Computed values

Compound & Space group & Functional & E_form [eV per atom] & measured \\
\hline
Sr2CaWO6 & P21/c & optB88-vdW & -3.13 & - \\
cubic SrTiO3 & - & rev-vdW-DF2 & -3.37 & formation enthalpy -1671 kJ/mol (298 K, Kubaschewski's thermochemical tables) \\
B1 Li2 Pt3 & P4332, No. 212 & revPBE & -0.57 & - \\
BaLa2In2S7 & Pbam & r2SCAN0 & -1.95 & - \\
orthorhombic NaBF4 & - & PET-OMATPES (a learned potential that was trained on r2SCAN), at its own relaxed structure and not DFT's & -3.17 & formation enthalpy -1774 kJ/mol (single crystal, 298 K) \\
Ba3 O9 Sb2 Zn1 & P63/mmc, No. 194 & r2SCAN+D3 & -2.38 & - \\
Cs2 Se8 Sn3 Zn1 & P212121, No. 19 & optB88-vdW & -0.69 & - \\
clinopyroxene CaFeSi2O6 & - & HSEsol & -2.83 & formation enthalpy -678.9 kcal/mol, or -2.944 eV/atom (hedenbergite) \\
Cu2ZnSnS4 & I-4 & PBE+D3 & -0.46 & formation enthalpy -467.6 kJ/mol \\
η′-Cu6Sn5 & - & LAK & 0.12 & formation enthalpy -77.4 kJ/mol (η', 298 K) \\
Hf3 Si2 & P4/mbm, No. 127 & RPBE & -0.77 & - \\
Mn5Si3-type Zr5Si3 & P63/mcm & r2SCAN0 & -0.94 & formation enthalpy -0.748 eV/atom (298 K) \\